compound; symmetry; case; functional; remark; result; experiment
GaNb4Se8; F-43m; (001) surface, 10.4 Å film; PBEsol; -; calculated band gap 0.00 eV; bulk GaNb4Se8 (cubic lacunar spinel (high-temperature phase), F-43m): band gap 0.12 eV (single crystal, four-probe dc resistivity)
F₆KRb₂V; Fm-3m, no. 225; oxygen substituting for fluorine (O_F), 8.33% O-doped; PBEsol; -; "net spin magnetization integrated over the cell 3 μB; maximum local spin moment 1.795 μB"; -
LaSbTe; P4/nmm, no. 129; neutral antimony-on-tellurium antisite (Sb_Te), 24-atom host supercell, chemical potentials taken from the elemental phases; revTPSS; doubtful: it includes the strain energy of another functional's geometry; E_f 1.73 eV; -
ordered InSe₀.₅S₀.₅; Pm, no. 6; freestanding sheet, 2 layers thick; LDA; -; ionization potential 5.89 eV; -
Hg3ZnSeSTe2; Cm; -; PBEsol; -; "transverse elastic wave velocity in the polycrystal 1.467 km s⁻¹; Debye temperature derived from elastic moduli 160.3 K"; -
Lu₂OS₅Y₂; C2, no. 5; -; PBE; -; enthalpy of formation -2.23 eV atom⁻¹; -
Al3Se2S; -; sheet; PET-OMat-S (machine-learned potential); -; enthalpy of formation -0.77 eV atom⁻¹; -
MgSb₂Si; Pna2₁, no. 33; -; PBE; -; volume 31.1 Å³/atom; -